Computed values

Calculations on Mo2Re2S7Se [P3m1] with PBE+D3(BJ) yield an enthalpy of formation of -0.68 eV/atom.

Calculations on BaNCSCl [P2$_{1}$/m, monoclinic] with PBE (remark: without LO-TO splitting) yield a highest optical phonon frequency at Γ of 2077 cm-1.

Calculations on HfZrO4 [P-4m2] with PBEsol yield a lattice constant a of 3.569 Å, a unit-cell edge length c of 5.154 Å, a calculated density of 8.440 g/cm3, a mean nearest-neighbour (NN) spacing of 2.067 Å and a shortest Zr–X distance (X any atom) of 2.073 Å.

Calculations on ordered Al$_{0.375}$Ga$_{0.625}$N [Pmm2, orthorhombic] with rev-vdW-DF2 yield a cell volume per atom of 13.1 A^3/atom.

Calculations on VAsCl [P3m1, trigonal] (biaxially strained by +3% in the (0001) plane) with PBE+D3(BJ) yield a lattice constant a of 3.276 Å, a unit-cell edge length c of 17.48 Å, a calculated density of 4.945 g/cm3, a mean nearest-neighbour (NN) spacing of 2.440 Å, a d$_{min}$(V–first shell) of 2.410 Å and a longest center-to-vertex distance in the V coordination polyhedron of 2.511 Å.

Calculations on SnMoSeTe$_{3}$ [P3m1, trigonal] with rev-vdW-DF2 yield an enthalpy of formation of -0.12 eV/atom.

Calculations on TaSn$_{2}$Se$_{6}$ [P-3m1, trigonal] (biaxially strained by +2% in the (0001) plane) with PBE+D3(BJ) yield a DOS near E$_{F}$ (about ±0.2 eV) of 0.291 states/eV per atom, a strain energy E$_{s}$ of 7.816 meV/atom and a direction-averaged in-plane stress σ$_{ip}$ (positive for tension) of 2.495 GPa.

With PW91, we obtain for IrSn2 [Fm-3m] (at 1 GPa) a cell volume per atom of 22.3 A^3/atom. In the lab, IrSn2 (Fm-3m) at ambient pressure shows a volume of 21.22 Å³/atom (diffraction).